{"compound": "tetradymite-type Sb2SeTe2", "space_group": "R-3m", "system": "Ag substituting for Sb, 1 in 14", "lab value": "undoped Sb2SeTe2 (R-3m): band gap = 0.34 eV (296 K, optical transmission)", "method": "HSE06+D3(BJ)", "remark": "doubtful: the k-mesh, or the interpolation on it, may be too coarse", "calculated maximum gap around the Fermi energy [eV]": 0.410}
{"compound": "monoclinic In4Sn", "space_group": "C2/m, No. 12", "system": "aluminum incorporated on the tin sublattice (Al_Sn), substituted fraction x = 1/6", "method": "PBEsol", "electronic density of states near the Fermi level (within about 0.4 eV) [states/eV per atom]": 0.452}
{"compound": "Ca2Zn4Ga3Si", "space_group": "P-4m2", "system": "neutral Ca vacancy, 30-atom cell", "method": "PBEsol", "remark": "doubtful", "electronic density of states near the Fermi level (within about 0.4 eV) [states/eV per atom]": 0.338}
{"compound": "PdSe6I2", "space_group": "P-1", "system": "sheet, 1 layer", "method": "rVV10", "remark": "doubtful: it relaxed to a cell whose proportions differ from the given one's by over 8%", "enthalpy of formation [eV per atom]": -0.06}
{"compound": "PdCuGaO4", "space_group": "Imma", "system": "neutral Pd vacancy, 28-atom cell", "method": "r²SCAN", "average outward displacement of the defect's nearest neighbors [Å]": 0.175, "largest displacement of a host atom [Å]": 0.295}
{"compound": "tetragonal Zr8NbMoGa6", "space_group": "I-42m, No. 121", "method": "vdW-DF3-opt2", "electronic density of states near the Fermi level (within about 0.4 eV) [states/eV per atom]": 0.957}
{"compound": "tetragonal Ta4Mo", "space_group": "I4/mmm, No. 139", "system": "(101)-oriented surface, thickness t = 9.5 Å", "method": "PET-OMAD-S (machine-learned potential)", "surface energy γ [J/m²]": 3.03}
{"compound": "La5RuTe4", "system": "thin film exposing the (001) face, film thickness ~10 Å, plane indexed on the ordered lattice", "method": "PBEsol", "unit-cell parameter a [Å]": 9.928, "average nearest-neighbour interatomic distance [Å]": 2.943, "height difference Δz between the highest and lowest atoms [Å]": 6.613}
{"compound": "monoclinic Rb5H3Cl2", "space_group": "C2/m, No. 12", "method": "PET-OMAD-S+D3(BJ) (machine-learned potential)", "bulk modulus [GPa]": 16}
{"compound": "Y4Rh2Au", "space_group": "R-3m", "system": "(10-11) surface, 12.4 Å film", "method": "r²SCAN", "workfunction [eV]": 2.95}
{"compound": "Ag2CuAl2", "space_group": "R3m", "system": "(11-20) surface, 7.1 Å film", "method": "r2SCAN+rVV10", "remark": "doubtful: it includes the strain energy of another functional's geometry", "surface energy γ [J/m²]": 1.33}
{"compound": "Ba2PoMnO6", "space_group": "Fm-3m", "method": "r2SCAN+rVV10", "remark": "not the ground state", "orientationally averaged effective hole mass (harmonic average) [m0]": 0.158, "largest single-site spin moment (m_max) [μ_B]": 2.734}
{"compound": "rhombohedral Ta2V3Co", "space_group": "R-3m, No. 166", "system": "titanium incorporated on the vanadium sublattice (Ti_V), substituted fraction x = 1/12", "method": "r²SCAN", "electronic density of states near the Fermi level (within about 0.4 eV) [states/eV per atom]": 0.998}
{"compound": "tetragonal Zr8Si", "space_group": "I4/mmm, No. 139", "method": "optB88-vdW", "remark": "doubtful: it includes the strain energy of another functional's geometry", "enthalpy of formation [eV per atom]": -0.15}
{"compound": "orthorhombic Sr2Au3Bi", "space_group": "Fmmm, No. 69", "system": "neutral native gold interstitial (Au_i), 36-atom simulation cell", "method": "HSE06", "electronic density of states near the Fermi level (within about 0.4 eV) [states/eV per atom]": 0.242}
{"compound": "monoclinic LaZrTe3", "space_group": "C2/m, No. 12", "system": "(100)-oriented surface, thickness t = 12.6 Å", "method": "HSE06", "remark": "doubtful: it includes the strain energy of another functional's geometry", "surface energy γ [J/m²]": 0.27}